Calculated properties

According to a learned potential, harmonic, on a structure that the potential relaxed and DFT didn't, the strontium bismuth oxide Sr₁₀Bi₄O₃ (I4/mmm) (element: Sr) has a lowest Γ-point optical phonon frequency from a machine-learned potential (negative if imaginary) of 30 cm^-1, a MLIP highest zone-center phonon frequency without the non-analytical correction of 289 cm^-1, a lowest phonon frequency at cell-doubling wavevectors from a machine-learning potential (negative if imaginary) of -17 cm^-1, an imaginary soft-mode frequency from an ML potential (most negative value, 0 if none) of -17 cm^-1 and a highest phonon frequency from a machine-learned interatomic potential of 345 cm^-1.

At the a learned potential, harmonic, on a structure that the potential relaxed and DFT didn't level, intermetallic Dy₂Pd₂Ga (Immm) shows a lowest Γ-point optical phonon frequency from a machine-learned potential (negative if imaginary) of 84 cm^-1, a MLIP highest zone-center phonon frequency without the non-analytical correction of 215 cm^-1, a lowest phonon frequency at cell-doubling wavevectors from a machine-learning potential (negative if imaginary) of 55 cm^-1, an imaginary soft-mode frequency from an ML potential (most negative value, 0 if none) of 0 cm^-1, a highest phonon frequency from a machine-learned interatomic potential of 225 cm^-1 and an average phonon frequency from a machine-learning interatomic potential of 111 cm^-1.

At the a learned potential, harmonic, on a structure that the potential relaxed and DFT didn't level, Pd3B (Pnma) shows a lowest Γ-point optical phonon frequency from a machine-learned potential (negative if imaginary) of 70 cm^-1, a MLIP highest zone-center phonon frequency without the non-analytical correction of 550 cm^-1, a lowest phonon frequency at cell-doubling wavevectors from a machine-learning potential (negative if imaginary) of 44 cm^-1, an imaginary soft-mode frequency from an ML potential (most negative value, 0 if none) of 0 cm^-1, a highest phonon frequency from a machine-learned interatomic potential of 550 cm^-1 and an average phonon frequency from a machine-learning interatomic potential of 217 cm^-1.

According to a learned potential, harmonic, on a structure that the potential relaxed and DFT didn't, Cu3TaTe3S (R3m) has a lowest Γ-point optical phonon frequency from a machine-learned potential (negative if imaginary) of 59 cm^-1, a MLIP highest zone-center phonon frequency without the non-analytical correction of 395 cm^-1, a lowest phonon frequency at cell-doubling wavevectors from a machine-learning potential (negative if imaginary) of 34 cm^-1, an imaginary soft-mode frequency from an ML potential (most negative value, 0 if none) of 0 cm^-1, a highest phonon frequency from a machine-learned interatomic potential of 401 cm^-1 and an average phonon frequency from a machine-learning interatomic potential of 151 cm^-1.

According to a learned potential, harmonic, on a structure that the potential relaxed and DFT didn't, the titanium gallium antimonide Ti₅GaSb₃ (P6₃/mcm) has a lowest Γ-point optical phonon frequency from a machine-learned potential (negative if imaginary) of 86 cm^-1, a MLIP highest zone-center phonon frequency without the non-analytical correction of 312 cm^-1, a lowest phonon frequency at cell-doubling wavevectors from a machine-learning potential (negative if imaginary) of 66 cm^-1, an imaginary soft-mode frequency from an ML potential (most negative value, 0 if none) of 0 cm^-1, a highest phonon frequency from a machine-learned interatomic potential of 312 cm^-1 and an average phonon frequency from a machine-learning interatomic potential of 189 cm^-1.

According to a learned potential, harmonic, on a structure that the potential relaxed and DFT didn't, AsBa₃P₂ (P6̄2m) has a lowest Γ-point optical phonon frequency from a machine-learned potential (negative if imaginary) of 69 cm^-1, a MLIP highest zone-center phonon frequency without the non-analytical correction of 356 cm^-1, a lowest phonon frequency at cell-doubling wavevectors from a machine-learning potential (negative if imaginary) of 46 cm^-1, an imaginary soft-mode frequency from an ML potential (most negative value, 0 if none) of 0 cm^-1, a highest phonon frequency from a machine-learned interatomic potential of 358 cm^-1 and an average phonon frequency from a machine-learning interatomic potential of 137 cm^-1.

According to a learned potential, harmonic, on a structure that the potential relaxed and DFT didn't, the yttrium chromium oxide Y₂CrO₆ (I4̄2m) has a lowest Γ-point optical phonon frequency from a machine-learned potential (negative if imaginary) of 73 cm^-1, a MLIP highest zone-center phonon frequency without the non-analytical correction of 971 cm^-1, a lowest phonon frequency at cell-doubling wavevectors from a machine-learning potential (negative if imaginary) of 17 cm^-1, an imaginary soft-mode frequency from an ML potential (most negative value, 0 if none) of 0 cm^-1, a highest phonon frequency from a machine-learned interatomic potential of 1039 cm^-1 and an average phonon frequency from a machine-learning interatomic potential of 374 cm^-1.

According to a learned potential, harmonic, on a structure that the potential relaxed and DFT didn't, the gadolinium copper oxide Gd₃CuO₆ (P1̄) (element: Gd) has a lowest Γ-point optical phonon frequency from a machine-learned potential (negative if imaginary) of 76 cm^-1, a MLIP highest zone-center phonon frequency without the non-analytical correction of 616 cm^-1, a lowest phonon frequency at cell-doubling wavevectors from a machine-learning potential (negative if imaginary) of -33 cm^-1, an imaginary soft-mode frequency from an ML potential (most negative value, 0 if none) of -33 cm^-1 and a highest phonon frequency from a machine-learned interatomic potential of 636 cm^-1.

According to a learned potential, harmonic, on a structure that the potential relaxed and DFT didn't, the calcium bismuth sulfide CaBi₄S₇ (Cm) has a lowest Γ-point optical phonon frequency from a machine-learned potential (negative if imaginary) of -19 cm^-1, a MLIP highest zone-center phonon frequency without the non-analytical correction of 302 cm^-1, a lowest phonon frequency at cell-doubling wavevectors from a machine-learning potential (negative if imaginary) of -16 cm^-1, an imaginary soft-mode frequency from an ML potential (most negative value, 0 if none) of -19 cm^-1 and a highest phonon frequency from a machine-learned interatomic potential of 312 cm^-1.

According to a learned potential, harmonic, on a structure that the potential relaxed and DFT didn't, BaMn2O4 (P21/m) has a lowest Γ-point optical phonon frequency from a machine-learned potential (negative if imaginary) of 76 cm^-1, a MLIP highest zone-center phonon frequency without the non-analytical correction of 644 cm^-1, a lowest phonon frequency at cell-doubling wavevectors from a machine-learning potential (negative if imaginary) of 43 cm^-1, an imaginary soft-mode frequency from an ML potential (most negative value, 0 if none) of 0 cm^-1, a highest phonon frequency from a machine-learned interatomic potential of 699 cm^-1 and an average phonon frequency from a machine-learning interatomic potential of 332 cm^-1.

At the a learned potential, harmonic, on a structure that the potential relaxed and DFT didn't level, SbSe₄Te (P2/m) shows a lowest Γ-point optical phonon frequency from a machine-learned potential (negative if imaginary) of 48 cm^-1, a MLIP highest zone-center phonon frequency without the non-analytical correction of 238 cm^-1, a lowest phonon frequency at cell-doubling wavevectors from a machine-learning potential (negative if imaginary) of 21 cm^-1, an imaginary soft-mode frequency from an ML potential (most negative value, 0 if none) of 0 cm^-1, a highest phonon frequency from a machine-learned interatomic potential of 239 cm^-1 and an average phonon frequency from a machine-learning interatomic potential of 111 cm^-1.

According to a learned potential, harmonic, on a structure that the potential relaxed and DFT didn't, the dysprosium gallium oxide Dy₃GaO₆ (Cmc2₁) has a lowest Γ-point optical phonon frequency from a machine-learned potential (negative if imaginary) of 76 cm^-1, a MLIP highest zone-center phonon frequency without the non-analytical correction of 676 cm^-1, a lowest phonon frequency at cell-doubling wavevectors from a machine-learning potential (negative if imaginary) of 61 cm^-1, an imaginary soft-mode frequency from an ML potential (most negative value, 0 if none) of 0 cm^-1, a highest phonon frequency from a machine-learned interatomic potential of 678 cm^-1 and an average phonon frequency from a machine-learning interatomic potential of 323 cm^-1.

At the a learned potential, harmonic, on a structure that the potential relaxed and DFT didn't level, intermetallic Ni₂Ga (P6₃/mmc) shows a lowest Γ-point optical phonon frequency from a machine-learned potential (negative if imaginary) of -54 cm^-1, a MLIP highest zone-center phonon frequency without the non-analytical correction of 288 cm^-1, a lowest phonon frequency at cell-doubling wavevectors from a machine-learning potential (negative if imaginary) of -45 cm^-1, an imaginary soft-mode frequency from an ML potential (most negative value, 0 if none) of -54 cm^-1 and a highest phonon frequency from a machine-learned interatomic potential of 309 cm^-1.

According to a learned potential, harmonic, on a structure that the potential relaxed and DFT didn't, the aluminum vanadium oxide AlVO₃ (R3̄) has a lowest Γ-point optical phonon frequency from a machine-learned potential (negative if imaginary) of 258 cm^-1, a MLIP highest zone-center phonon frequency without the non-analytical correction of 751 cm^-1, a lowest phonon frequency at cell-doubling wavevectors from a machine-learning potential (negative if imaginary) of 169 cm^-1, an imaginary soft-mode frequency from an ML potential (most negative value, 0 if none) of 0 cm^-1, a highest phonon frequency from a machine-learned interatomic potential of 780 cm^-1 and an average phonon frequency from a machine-learning interatomic potential of 437 cm^-1.

At the a learned potential, harmonic, on a structure that the potential relaxed and DFT didn't level, Ba2S3 (I41md) shows a lowest Γ-point optical phonon frequency from a machine-learned potential (negative if imaginary) of 32 cm^-1, a MLIP highest zone-center phonon frequency without the non-analytical correction of 482 cm^-1, a lowest phonon frequency at cell-doubling wavevectors from a machine-learning potential (negative if imaginary) of 17 cm^-1, an imaginary soft-mode frequency from an ML potential (most negative value, 0 if none) of 0 cm^-1, a highest phonon frequency from a machine-learned interatomic potential of 483 cm^-1 and an average phonon frequency from a machine-learning interatomic potential of 158 cm^-1.

According to a learned potential, harmonic, on a structure that the potential relaxed and DFT didn't, the barium cadmium fluoride BaCdF₄ (Cmc2₁) has a lowest Γ-point optical phonon frequency from a machine-learned potential (negative if imaginary) of 62 cm^-1, a MLIP highest zone-center phonon frequency without the non-analytical correction of 447 cm^-1, a lowest phonon frequency at cell-doubling wavevectors from a machine-learning potential (negative if imaginary) of 14 cm^-1, an imaginary soft-mode frequency from an ML potential (most negative value, 0 if none) of 0 cm^-1, a highest phonon frequency from a machine-learned interatomic potential of 499 cm^-1 and an average phonon frequency from a machine-learning interatomic potential of 203 cm^-1.

According to a learned potential, harmonic, on a structure that the potential relaxed and DFT didn't, intermetallic FeBi₂ (I4/mcm) has a lowest Γ-point optical phonon frequency from a machine-learned potential (negative if imaginary) of 49 cm^-1, a MLIP highest zone-center phonon frequency without the non-analytical correction of 134 cm^-1, a lowest phonon frequency at cell-doubling wavevectors from a machine-learning potential (negative if imaginary) of 41 cm^-1, an imaginary soft-mode frequency from an ML potential (most negative value, 0 if none) of 0 cm^-1, a highest phonon frequency from a machine-learned interatomic potential of 135 cm^-1 and an average phonon frequency from a machine-learning interatomic potential of 81 cm^-1.

At the a learned potential, harmonic, on a structure that the potential relaxed and DFT didn't level, CuNiMnO4 (P4322) shows a lowest Γ-point optical phonon frequency from a machine-learned potential (negative if imaginary) of 94 cm^-1, a MLIP highest zone-center phonon frequency without the non-analytical correction of 682 cm^-1, a lowest phonon frequency at cell-doubling wavevectors from a machine-learning potential (negative if imaginary) of 34 cm^-1, an imaginary soft-mode frequency from an ML potential (most negative value, 0 if none) of 0 cm^-1, a highest phonon frequency from a machine-learned interatomic potential of 682 cm^-1 and an average phonon frequency from a machine-learning interatomic potential of 368 cm^-1.

According to a learned potential, harmonic, on a structure that the potential relaxed and DFT didn't, MgMnF6 (R-3) has a lowest Γ-point optical phonon frequency from a machine-learned potential (negative if imaginary) of 126 cm^-1, a MLIP highest zone-center phonon frequency without the non-analytical correction of 666 cm^-1, a lowest phonon frequency at cell-doubling wavevectors from a machine-learning potential (negative if imaginary) of 87 cm^-1, an imaginary soft-mode frequency from an ML potential (most negative value, 0 if none) of 0 cm^-1, a highest phonon frequency from a machine-learned interatomic potential of 759 cm^-1 and an average phonon frequency from a machine-learning interatomic potential of 344 cm^-1.

According to a learned potential, harmonic, on a structure that the potential relaxed and DFT didn't, the sodium gadolinium titanium oxide NaGdTi₂O₆ (Pmn2₁) has a lowest Γ-point optical phonon frequency from a machine-learned potential (negative if imaginary) of 99 cm^-1, a MLIP highest zone-center phonon frequency without the non-analytical correction of 826 cm^-1, a lowest phonon frequency at cell-doubling wavevectors from a machine-learning potential (negative if imaginary) of 68 cm^-1, an imaginary soft-mode frequency from an ML potential (most negative value, 0 if none) of 0 cm^-1, a highest phonon frequency from a machine-learned interatomic potential of 839 cm^-1 and an average phonon frequency from a machine-learning interatomic potential of 350 cm^-1.

According to a learned potential, harmonic, on a structure that the potential relaxed and DFT didn't, CLaO (C2/m) has a lowest Γ-point optical phonon frequency from a machine-learned potential (negative if imaginary) of 92 cm^-1, a MLIP highest zone-center phonon frequency without the non-analytical correction of 1893 cm^-1, a lowest phonon frequency at cell-doubling wavevectors from a machine-learning potential (negative if imaginary) of 16 cm^-1, an imaginary soft-mode frequency from an ML potential (most negative value, 0 if none) of 0 cm^-1, a highest phonon frequency from a machine-learned interatomic potential of 1895 cm^-1 and an average phonon frequency from a machine-learning interatomic potential of 348 cm^-1.

According to a learned potential, harmonic, on a structure that the potential relaxed and DFT didn't, GeSb3Se6 (R3) has a lowest Γ-point optical phonon frequency from a machine-learned potential (negative if imaginary) of 13 cm^-1, a MLIP highest zone-center phonon frequency without the non-analytical correction of 238 cm^-1, a lowest phonon frequency at cell-doubling wavevectors from a machine-learning potential (negative if imaginary) of 15 cm^-1 and a highest phonon frequency from a machine-learned interatomic potential of 238 cm^-1.

At the a learned potential, harmonic, on a structure that the potential relaxed and DFT didn't level, AsGeW (C2/m) shows a lowest Γ-point optical phonon frequency from a machine-learned potential (negative if imaginary) of 123 cm^-1, a MLIP highest zone-center phonon frequency without the non-analytical correction of 285 cm^-1, a lowest phonon frequency at cell-doubling wavevectors from a machine-learning potential (negative if imaginary) of 65 cm^-1, an imaginary soft-mode frequency from an ML potential (most negative value, 0 if none) of 0 cm^-1, a highest phonon frequency from a machine-learned interatomic potential of 288 cm^-1 and an average phonon frequency from a machine-learning interatomic potential of 184 cm^-1.

According to a learned potential, harmonic, on a structure that the potential relaxed and DFT didn't, the zirconium tantalum carbide ZrTa₃C₄ (I4/mmm) (element: Ta) has a lowest Γ-point optical phonon frequency from a machine-learned potential (negative if imaginary) of 121 cm^-1, a MLIP highest zone-center phonon frequency without the non-analytical correction of 670 cm^-1, a lowest phonon frequency at cell-doubling wavevectors from a machine-learning potential (negative if imaginary) of 83 cm^-1, an imaginary soft-mode frequency from an ML potential (most negative value, 0 if none) of 0 cm^-1, a highest phonon frequency from a machine-learned interatomic potential of 737 cm^-1 and an average phonon frequency from a machine-learning interatomic potential of 384 cm^-1.

At the a learned potential, harmonic, on a structure that the potential relaxed and DFT didn't level, CSnZr₂ MAX phase (element: C) shows a lowest Γ-point optical phonon frequency from a machine-learned potential (negative if imaginary) of 71 cm^-1, a MLIP highest zone-center phonon frequency without the non-analytical correction of 582 cm^-1, a lowest phonon frequency at cell-doubling wavevectors from a machine-learning potential (negative if imaginary) of 42 cm^-1, an imaginary soft-mode frequency from an ML potential (most negative value, 0 if none) of 0 cm^-1, a highest phonon frequency from a machine-learned interatomic potential of 586 cm^-1 and an average phonon frequency from a machine-learning interatomic potential of 266 cm^-1.

According to a learned potential, harmonic, on a structure that the potential relaxed and DFT didn't, chalcopyrite AlLiTe₂ has a lowest Γ-point optical phonon frequency from a machine-learned potential (negative if imaginary) of 54 cm^-1, a MLIP highest zone-center phonon frequency without the non-analytical correction of 352 cm^-1, a lowest phonon frequency at cell-doubling wavevectors from a machine-learning potential (negative if imaginary) of 36 cm^-1, an imaginary soft-mode frequency from an ML potential (most negative value, 0 if none) of 0 cm^-1, a highest phonon frequency from a machine-learned interatomic potential of 377 cm^-1 and an average phonon frequency from a machine-learning interatomic potential of 200 cm^-1.

According to a learned potential, harmonic, on a structure that the potential relaxed and DFT didn't, the neodymium nickel platinum silicide NdNiPt₂Si (P4mm) has a lowest Γ-point optical phonon frequency from a machine-learned potential (negative if imaginary) of 103 cm^-1, a MLIP highest zone-center phonon frequency without the non-analytical correction of 449 cm^-1, a lowest phonon frequency at cell-doubling wavevectors from a machine-learning potential (negative if imaginary) of 61 cm^-1, an imaginary soft-mode frequency from an ML potential (most negative value, 0 if none) of 0 cm^-1, a highest phonon frequency from a machine-learned interatomic potential of 449 cm^-1 and an average phonon frequency from a machine-learning interatomic potential of 178 cm^-1.

According to a learned potential, harmonic, on a structure that the potential relaxed and DFT didn't, the titanium gallium silicide Ti₂GaSi₃ (Amm2) has a lowest Γ-point optical phonon frequency from a machine-learned potential (negative if imaginary) of 133 cm^-1, a MLIP highest zone-center phonon frequency without the non-analytical correction of 432 cm^-1, a lowest phonon frequency at cell-doubling wavevectors from a machine-learning potential (negative if imaginary) of 89 cm^-1, an imaginary soft-mode frequency from an ML potential (most negative value, 0 if none) of 0 cm^-1, a highest phonon frequency from a machine-learned interatomic potential of 433 cm^-1 and an average phonon frequency from a machine-learning interatomic potential of 258 cm^-1.

At the a learned potential, harmonic, on a structure that the potential relaxed and DFT didn't level, spinel Ag₂MoO₄ shows a lowest Γ-point optical phonon frequency from a machine-learned potential (negative if imaginary) of 56 cm^-1, a MLIP highest zone-center phonon frequency without the non-analytical correction of 890 cm^-1, a lowest phonon frequency at cell-doubling wavevectors from a machine-learning potential (negative if imaginary) of 26 cm^-1, an imaginary soft-mode frequency from an ML potential (most negative value, 0 if none) of 0 cm^-1, a highest phonon frequency from a machine-learned interatomic potential of 897 cm^-1 and an average phonon frequency from a machine-learning interatomic potential of 290 cm^-1. In experiments on it, the highest zone-centre phonon is 872 cm⁻¹ (powder, 295 K, micro-Raman).

According to a learned potential, harmonic, on a structure that the potential relaxed and DFT didn't, GaO₃Si (P3̄1m) has a lowest Γ-point optical phonon frequency from a machine-learned potential (negative if imaginary) of 195 cm^-1, a MLIP highest zone-center phonon frequency without the non-analytical correction of 851 cm^-1, a lowest phonon frequency at cell-doubling wavevectors from a machine-learning potential (negative if imaginary) of 57 cm^-1, an imaginary soft-mode frequency from an ML potential (most negative value, 0 if none) of 0 cm^-1, a highest phonon frequency from a machine-learned interatomic potential of 975 cm^-1 and an average phonon frequency from a machine-learning interatomic potential of 502 cm^-1.

According to a learned potential, harmonic, on a structure that the potential relaxed and DFT didn't, the strontium tantalum oxide Sr₂Ta₁₅O₃₂ (R3̄) (element: Sr) has a lowest Γ-point optical phonon frequency from a machine-learned potential (negative if imaginary) of 15 cm^-1, a MLIP highest zone-center phonon frequency without the non-analytical correction of 934 cm^-1, a lowest phonon frequency at cell-doubling wavevectors from a machine-learning potential (negative if imaginary) of -32 cm^-1, an imaginary soft-mode frequency from an ML potential (most negative value, 0 if none) of -32 cm^-1 and a highest phonon frequency from a machine-learned interatomic potential of 936 cm^-1.

According to a learned potential, harmonic, on a structure that the potential relaxed and DFT didn't, the lithium aluminum tin sulfide LiAlSnS₄ (Imma) has a lowest Γ-point optical phonon frequency from a machine-learned potential (negative if imaginary) of 76 cm^-1, a MLIP highest zone-center phonon frequency without the non-analytical correction of 434 cm^-1, a lowest phonon frequency at cell-doubling wavevectors from a machine-learning potential (negative if imaginary) of 51 cm^-1, an imaginary soft-mode frequency from an ML potential (most negative value, 0 if none) of 0 cm^-1, a highest phonon frequency from a machine-learned interatomic potential of 470 cm^-1 and an average phonon frequency from a machine-learning interatomic potential of 264 cm^-1.